First-principles data

According to mBJ, Ta$_{2}$Sc$_{3}$Y$_{3}$O$_{14}$ in C2 (fixed Y$_{3}$Lu$_{3}$Ta$_{2}$O$_{14}$ cell) has a calculated band gap of 4.7 eV. When unstrained CdTe (cubic, F-43m) is measured, the band gap is 1.44 eV (direct). According to HSE06, cinnabar-type cadmium telluride (shear strain of +3.6% between the [11$\bar{2}$0] and [0001] directions) has a calculated band gap of 0.9 eV. At the HSE06+D3(BJ) level, C7H6N2S8 in C2 (remark: doubtful: a missing or small moment may come from starting with too little spin, or none) shows a calculated band gap of 0.0 eV. At the HSE06 level, Ca3NiMnO6 in R-3c (-2.4% biaxial strain in the (11-20) plane) (remark: not the ground state) shows a calculated band gap of 4.0 eV. At the r2SCAN-L level, Hf4Zr4Mo3WIr4 in P-43m shows a calculated band gap of 0.0 eV. At the TM level, PtCoNi2Al4 in Amm2 shows a calculated band gap of 0.0 eV. At the HSE06 level, Ga$_{2}$Al$_{2}$InN$_{3}$As$_{2}$ in Cm shows a calculated band gap of 0.0 eV. According to r2SCAN, Zn$_{2}$Cd$_{3}$S$_{5}$ in I$\bar{4}$m2 has a calculated band gap of 1.8 eV. At the r2SCAN level, Fe6GaSi in P-6m2 shows a calculated band gap of 0.0 eV. At the HSE06 level, La4Bi3Te in P2/c (-1% biaxial strain in the (100) plane) shows a calculated band gap of 0.0 eV. According to rSCAN, SiSn in P4122 (+1.8% shear strain between [100] and [001]) (remark: doubtful: the gap is so narrow that the bands may be crossed or inverted) has a calculated band gap of 0.1 eV. According to WC, neptunium disilicide (NpSi$_{2}$) in C2/c has a calculated band gap of 0.0 eV. At the PBEsol level, Ir$_{6}$Y$_{2}$B in Fm$\bar{3}$m (+1% isotropic strain within the (001) plane) shows a calculated band gap of 0.0 eV. At the HISS level, Hf2Sn2S7Se in P3m1 shows a calculated band gap of 1.7 eV. At the GW (G0W0@HSE06) level, lithium hexafluorohafnate (Li$_{2}$HfF$_{6}$) in P$\bar{3}$1m (P = 6 GPa) shows a calculated band gap of 12.7 eV. When unstrained ZnO (wurtzite, P63mc) is measured, the band gap is 3.37 eV (bulk). According to LDA (VWN), ZnO in P3m1 (-2.4% uniaxial strain along [11-20]) has a calculated band gap of 0.6 eV. At the LDA (VWN) level, L12 GaFe$_{3}$ shows a calculated band gap of 0.0 eV. At the r2SCAN level, Zn$_{5}$MgSe$_{2}$Te$_{4}$ in P3m1 (-1.2% isotropic strain within the (0001) plane) shows a calculated band gap of 1.2 eV. At the rSCAN level, cupric oxide (CuO) in P4$_{2}$/mmc shows a calculated band gap of 0.0 eV. In the lab, unstrained P (orthorhombic black phosphorus (A17), Cmce) shows a band gap of 0.35 eV. At the LDA level, rhombohedral phosphorus (-3% isotropic strain within the (0001) plane) shows a calculated band gap of 0.0 eV. As measured, WO3 (hexagonal, P6/mmm) has a band gap of 2.74 eV (nanostructure, UV-vis diffuse reflectance). At the PBEsol level, hexagonal tungsten trioxide in P6/mmm (shear strain of +1.12% between the [1$\bar{1}$00] and [0001] directions) shows a calculated band gap of 0.6 eV. At the HSE06 level, Li2Nb2SeS5 in Cm shows a calculated band gap of 0.3 eV. At the r2SCAN level, HgCd$_{4}$Te$_{2}$Se$_{3}$ in Cm (+3% isotropic strain within the (100) plane) (remark: doubtful: the gap is so narrow that the bands may be crossed or inverted) shows a calculated band gap of 0.0 eV. According to r2SCAN+rVV10, Sn$_{4}$HfSe$_{10}$ in P$\bar{3}$m1 (+0.5% isotropic strain within the (0001) plane) has a calculated band gap of 0.8 eV.